Simulation summary

When InGa3O6 [Cm, No. 8] is calculated with DFT (PBEsol), the average volume per atom is 11.7 A^3/atom.

When InAlSb2 [Cm] (+1% uniaxial strain along [001]) is calculated with MACE-MPA-0 (machine-learned potential), the average volume per atom is 32.9 A^3/atom.

When Ga3AlPAs3 [Cm] is calculated with DFT (PBE), the average volume per atom is 23.0 A^3/atom.

We ran MACE-MPA-0 (machine-learned potential) on SnSiO4 [Pmmm, No. 47] and found that its average volume per atom is 10.4 A^3/atom.

When CuInSe2 (I-42d) at ambient pressure is measured, the volume is 24.24 Å³/atom (diffraction). When CuAu-type copper indium diselenide (under an applied pressure of 2 GPa) is calculated with revPBE+D3(BJ), the average volume per atom is 23.3 A^3/atom.

When MgZnSe2 [P3m1] (+0.75% uniaxial strain along [11-20]) is calculated with DFT (PBE), the average volume per atom is 25.3 A^3/atom.

When NiRu [R-3m, No. 166] is calculated with DFT (PBEsol), the average volume per atom is 12.1 A^3/atom.

When ScAg (Pm-3m) is measured, the volume is 19.86 Å³/atom (diffraction). When ScAg [P4/nmm] is calculated with DFT (r2SCAN), the average volume per atom is 20.4 A^3/atom.

We ran PET-OMAD-S+D3(BJ) (machine-learned potential) on Al2SeS [P-6m2, No. 187] (under biaxial strain of -3.6% in the (0001) plane) and found that its average volume per atom is 20.6 A^3/atom.

We ran SevenNet-0 (machine-learned potential) on K3NaTe2O6 [P-3, No. 147] and found that its average volume per atom is 19.6 A^3/atom.

When ScYAl2N4 [P2/m, No. 10] is calculated with DFT (PBEsol), the average volume per atom is 10.5 A^3/atom.

When kirschsteinite (CaFeSiO4) is calculated with PBE+U, the average volume per atom is 12.9 A^3/atom.